Crystal & Space group & System & Method & Remark & Result & experiment \\
\hline
trigonal In$_2$GaSb$_3$(11$\bar{2}$0) surface & P3m1 & 9.0 Å thin film & RPBE+D3 & doubtful: it includes the strain energy of another functional's geometry & specific surface energy 0.50 J m-2 & - \\
trigonal Cd$_2$ZnS$_2$Se(11$\bar{2}$0) surface & P3m1 & 4.1 Å thin film & LDA & - & theoretical bandgap energy 2.16 eV & - \\
calcite-type gallium borate & R$\bar{3}$c & neutral Li interstitial defect ($\mathrm{Li_{i}}$), 40-atom supercell & PBE & - & largest displacement of a host atom 0.384 angstrom & - \\
tetragonal TiVCN(110) surface & P4/mmm & 4.1 Å thin film & r²SCAN & - & specific surface energy 1.55 J m-2 & - \\
NbSSe & P-6m2 & - & PBE+D3(BJ) & - & length of lattice vector a 3.358 angstrom; c 11.82 angstrom & - \\
tetragonal ordered Hf$_{0.75}$Zr$_{0.25}$O$_2$ & P$\bar{4}$2m & - & revPBE & - & theoretical largest E$_g$ near the Fermi energy 4.431 eV; theoretical E$_{LUMO}$ − E$_{HOMO}$ 4.431 eV & - \\
trigonal AlB$_2$P$_2$Sb(11$\bar{2}$0) surface & P3m1 & 7.2 Å thin film & PBE & - & EA 4.55 eV & - \\
ordered MgI$_{1.25}$Br$_{0.75}$ & - & two-dimensional (2D) nanosheet & LDA & - & mean nearest-neighbour (NN) spacing 2.743 angstrom; thickness between the outermost atoms 3.442 angstrom; length of lattice vector a 7.930 angstrom; lattice parameter b 13.67 angstrom; average distance between I and its 3 nearest neighbours 2.861 angstrom; average distance between Br and its 3 nearest neighbours 2.672 angstrom & - \\
anti-CdCl2-type caesium oxide(11$\bar{2}$0) surface & - & 6.2 Å thin film & SCAN & - & ionization potential (IP) 2.33 eV & - \\
ZnSnAsSb & R3m & (11-20) surface, 6.4 Å film & PET-MAD-S 1.6 (machine-learned potential) & - & specific surface energy 0.59 J m-2 & - \\
orthorhombic ordered PtGe$_{0.5}$Si$_{0.5}$(100) surface & Pmn2$_1$ & 7.2 Å thin film & LDA & - & theoretical bandgap energy 0.00 eV & - \\
trigonal ordered Cd$_{0.5}$Zn$_{0.5}$O(11$\bar{2}$0) surface & P3m1 & 8.4 Å thin film & LDA & doubtful: it includes the strain energy of another functional's geometry & specific surface energy 1.08 J m-2 & - \\
rhombohedral Sn$_2$Si$_3$C$_4$Ge(11$\bar{2}$0) surface & R3m & 5.1 Å thin film & MACE-MPA-0 (machine-learned potential) & - & specific surface energy 1.08 J m-2 & - \\
tetragonal ordered AlP$_{0.5}$As$_{0.5}$ & P$\bar{4}$m2 & neutral P vacancy ($\mathrm{V_{P}}$) (site 1 of 2), 24-atom supercell & HSE06+D3(BJ) & doubtful & total magnetic moment per cell 0.000 Bohr magnetons; maximum local spin moment 0.000 Bohr magnetons & - \\
orthorhombic TiNiSi$_2$(100) surface & Pmn2$_1$ & 7.6 Å thin film & PBEsol & - & near-Fermi-level density of states (DOS, window half-width ≈ 0.2 eV) 0.471 states/eV per atom & - \\
cubic NbW & Pm$\bar{3}$m & - & PBE & - & D$_{calc}$ 13.54 g/cm³; mean nearest-neighbour (NN) spacing 2.804 angstrom; average distance between Nb and its 8 nearest neighbours 2.804 angstrom; average distance between W and its 8 nearest neighbours 2.804 angstrom & - \\
cubic ordered Al$_{0.75}$Ga$_{0.25}$N & Pm$\bar{3}$m & - & HSE06 & - & theoretical largest E$_g$ near the Fermi energy 3.304 eV; theoretical E$_{LUMO}$ − E$_{HOMO}$ 3.304 eV & Al0.75Ga0.25N (alloy, wurtzite, P63mc): band gap = 5.25 eV (film, 300 K, deep-UV photoluminescence) \\
willemite-II silicon nitride & I$\bar{4}$3d & neutral N vacancy ($\mathrm{V_{N}}$), 28-atom supercell & PBE+D2 & - & theoretical largest E$_g$ near the Fermi energy 1.838 eV; theoretical E$_{LUMO}$ − E$_{HOMO}$ 0.000 eV & undoped Si3N4 (amorphous): band gap = 5.0 eV (stoichiometric) \\
Sc2GaN3 & P-3m1 & - & PBE & - & theoretical bandgap energy 0.78 eV & - \\
Bi2InSbS2Te4 & - & Pb substituting for Bi (site 2 of 2) in a sheet, 1 in 4 & PBEsol & - & work function 5.32 eV & - \\
tetragonal BaRh$_2$AsP(100) surface & I4mm & 4.0 Å thin film & PBEsol & - & work function 4.45 eV & - \\
germanium phosphide & - & neutral Ge vacancy ($\mathrm{V_{Ge}}$) (site 3 of 3) in a sheet, 36-atom supercell & PBE & - & EA 4.91 eV & - \\
B20 PtAl & P2$_1$3 & neutral B interstitial defect ($\mathrm{B_{i}}$), 32-atom supercell & LDA & - & near-Fermi-level density of states (DOS, window half-width ≈ 0.4 eV) 0.190 states/eV per atom & - \\
YCu & Pm-3m & (110) surface, 9.7 Å film & PBEsol & - & specific surface energy 1.18 J m-2 & - \\
TiTaNbC3 & I4mm & neutral Ti vacancy, 30-atom cell, from the pure elements & PBEsol & - & formation enthalpy 6.30 eV & - \\
WSSe & P-3m1 & sheet, 4 layers & HSE06@PBE & - & ionization potential (IP) 4.68 eV & - \\
D019 NbCo$_3$ & - & - & PBEsol & - & near-Fermi-level density of states (DOS, window half-width ≈ 0.2 eV) 1.034 states/eV per atom & - \\
monoclinic Sn$_3$S$_2$Se$_4$ & Cm & - & PBE+D3(BJ) & - & electron band mass 0.29 m0 & - \\
orthorhombic Na$_2$Bi$_2$SO$_3$ & Imm2 & - & PBE & - & ΔE$_f$ -1.12 eV atom⁻¹ & - \\
monoclinic ordered Cd$_{0.2}$Zn$_{0.8}$O & Cm & neutral Zn vacancy ($\mathrm{V_{Zn}}$) (site 3 of 4), 30-atom supercell & PBE & - & average outward breathing displacement of the defect's nearest neighbours 0.274 angstrom; largest displacement of a host atom 0.343 angstrom & - \\
TiSi & - & (010) film, about 7 Å thick & PBEsol & - & theoretical bandgap energy 0.00 eV & - \\
rhombohedral GaAsP$_2$Se$_6$ & R3 & two-dimensional (2D) nanosheet, 1-layer & optB88-vdW & - & EA 4.48 eV & - \\